Simulation summary

Within r²SCAN, TiGeSi (Fdd2) is found to have a mean atomic volume of 14.9 Å³/atom. TaWS$_{4}$ (tantalum tungsten sulfide) (P-6m2) was studied in rev-vdW-DF2, where its electronic density of states near the Fermi level (within about 0.2 eV) equals 0.394 states/eV per atom. Within WC, ordered In$_{0.75}$Ga$_{0.25}$Bi (P-43m) is found to have an electronic density of states near the Fermi level (within about 0.2 eV) of 0.093 states/eV per atom. ordered Mg$_{0.5}$Zn$_{0.5}$Cl$_{2}$ (P-4m2) (under uniaxial strain of +1% in the [110] direction) was studied in r²SCAN+D3(BJ) (remark: doubtful), where its directionally averaged hole effective mass (harmonic mean) equals 1.749 m_e. Within GFN1-xTB (tight binding), ordered Ga$_{0.75}$Al$_{0.25}$N (Cm) (under uniaxial strain of +1.5% in the [001] direction) is found to have an E$_{strained}$ − E$_{unstrained}$ of 1.281 meV per atom and a uniaxial stress (+ tensile, − compressive) of 2.133 GPa. Within PW91, YSc$_{2}$N$_{3}$ (yttrium scandium nitride) (P-3m1) (remark: without LO-TO splitting) is found to have a highest Γ-point phonon frequency of 600 1/cm. ScInGa$_{2}$O$_{6}$ (scandium indium gallium oxide) (P-3m1) was studied in HSE06, where its theoretical band gap E$_{g}$ equals 3.81 eV. cubic indium nitride was studied in AM05 (remark: without LO-TO splitting), where its highest Γ-point phonon frequency equals 441 1/cm. Experiment gives InN (F-43m) a highest zone-centre phonon of 457 cm⁻¹ (film, Raman scattering). CoF$_{3}$ (cobalt trifluoride) (Pm-3m) was studied in GGA-PBE (remark: doubtful), where its magnetic moment per atom equals 0.83 μB per atom. SrBaH4 (P4/mmm) was studied in PBE+rVV10L, where its theoretical minimum direct band gap equals 0.898 eV. Within r²SCAN+D3(BJ), ordered Cd$_{0.5}$Zn$_{0.5}$SnO$_{2}$ (Imm2) (P = 6 GPa) is found to have a first-shell Zn bond distance (max.) of 2.003 Å and a ΔV/V$_{0}$ of -11.74 %. Within HSE06@PBE, a 2D form of ordered InSe$_{0.75}$S$_{0.25}$ is found to have a theoretical minimum direct band gap of 2.352 eV. Within PET-MAD-S 1.6 (machine-learned potential), a 2D form of NbSe$_{2}$ (niobium diselenide) (+2.4% in-plane biaxial strain) (remark: without LO-TO splitting) is found to have a highest Γ-point phonon frequency of 269 1/cm. LaB$_{5}$P (P4mm) was studied in MACE-MPA-0 (machine-learned potential), where its bulk modulus equals 174 GPa. Within LDA, LuBaPI2 (P-6m2) (at 6 GPa) is found to have a theoretical minimum direct band gap of 0.511 eV. Within PET-MAD-S 1.6 (machine-learned potential), CoPd$_{3}$Si$_{4}$ (cobalt palladium silicide) (Pm) (-1.2% isotropic strain within the (001) plane) is found to have a mean atomic volume of 13.7 Å³/atom.